Crystal; Space group; Case; Method; Remark; Result; experiment
LiZrNiIn; F4̄3m, #216; neutral Ni vacancy, 32 atoms per supercell, pure elements as reference; SOGGA; -; ΔEf 2.68 eV; -
Ca3FeO; Pm-3m; -; PET-OMat-S (machine-learned potential); -; V/N 23.1 A^3/atom; -
NiAlGe; F4̄3m, #216; (110)-oriented surface, film thickness 5.9 Å; HSE06; -; computed band-gap energy 0.00 eV; -
MgHf₂Ir₃; P4/mmm, #123; -; r2SCAN; -; E_f -0.88 eV per atom; -
Sr₂AgBi; Fm3̄m, #225; (110)-oriented surface, film thickness 14.0 Å; r2SCAN+D4; -; surface energy γ 0.59 J m-2; -
Na₃Ag₂AuC₆; C2/m, #12; -; r2SCAN; -; conduction-band effective mass 0.33 m_0; -
Mn₂B; I4/mcm, #140; Co-on-Mn substitution, substitution level 1/16; LDA; doubtful: it includes the strain energy of another functional's geometry; substitutional energy 0.50 eV; -
CaLa₄Te₅; I4/mmm, #139; (001)-oriented surface, film thickness 16.0 Å; PBEsol; -; work function Φ 3.02 eV; -
Sr₄CuNi₃Ge₂Si₂; Fmm2, #42; -; PBEsol; -; E_f -0.47 eV per atom; -
Ca₃Pd₂Ag; P4/mmm, #123; (110)-oriented surface, film thickness 7.5 Å; HSE06; -; work function Φ 3.07 eV; -
CaAu₂Al; R3̄m, #166; Zr-on-Ca substitution, substitution level 1/8; HSE06; -; substitutional energy 1.03 eV; -
ordered Ta₀.₈₁₂₅Nb₀.₁₈₇₅; Amm2, #38; neutral Ta vacancy (site 2 of 7), 32-atom host supercell; r2SCAN; doubtful; density of electronic states g(E) within roughly 0.4 eV on either side of the Fermi level 1.162 states/eV per atom; -
ordered PbS₀.₁₂₅Se₀.₈₇₅; Pmmm, #47; neutral S antisite on the Se site (site 2 of 4), 32 atoms per supercell, pure elements as reference; AM05; doubtful: it includes the strain energy of another functional's geometry; ΔEf 0.19 eV; -
InB4Sb5; Cm; neutral Sb vacancy (next to 2 B), 30-atom cell; r2SCAN; -; largest atomic shift in the host crystal 0.667 Å; -
GaAl₇Sb₂As₆; Pmm2, #25; -; r2SCAN; -; V/N 24.5 A^3/atom; -
ordered Cd₀.₅Zn₀.₅S; Pmn2₁, #31; (110)-oriented surface, film thickness 13.7 Å; rev-vdW-DF2; doubtful: it includes the strain energy of another functional's geometry; surface energy γ 0.48 J m-2; -
MgCrO3; R-3; -; PBEsol; without LO-TO splitting; highest Γ-point phonon frequency 656 cm-1; -
TaCo₈; I4/mmm, #139; (101)-oriented surface, film thickness 9.6 Å; r2SCAN; -; "mean nearest-neighbor separation 2.397 Å; film thickness (nucleus to nucleus) 8.361 Å; minimum atomic pair distance r_min 2.338 Å"; -
HfZr₂Se₂Te₄; Cm, #8; two-dimensional crystal, 1 layer thick; HSE06+D3(BJ); -; computed min. direct gap 0.452 eV; -
SrLa₄Se₅; I4/mmm, #139; (110)-oriented surface, film thickness 12.1 Å; r2SCAN+rVV10+SOC; -; work function Φ 2.35 eV; -
Ru₆GeSi₅; Pmmm, #47; neutral Ru vacancy (14-fold site), 24 atoms per supercell, pure elements as reference; BLYP; doubtful: it includes the strain energy of another functional's geometry; ΔEf 0.78 eV; -
orthorhombic perovskite BaTiO₃; -; Lu-on-Ba substitution, 25% Lu substitution; HSE06; doubtful; "net spin magnetization integrated over the cell 0.250 Bohr magnetons; max. atomic spin moment ms 0.073 Bohr magnetons"; -
RuB2; Pmmn; -; r2SCAN; -; "unit-cell parameter a 2.867 Å; length of lattice vector b 4.643 Å; cell parameter along the c axis 4.039 Å"; a = 2.865, b = 4.645, c = 4.045 Å (diffraction, on the paper's own axes)
NiCuSn₂; P3̄m1, #164; (101̄0)-oriented surface, film thickness 13.9 Å; HSE06; -; computed band-gap energy 0.00 eV; -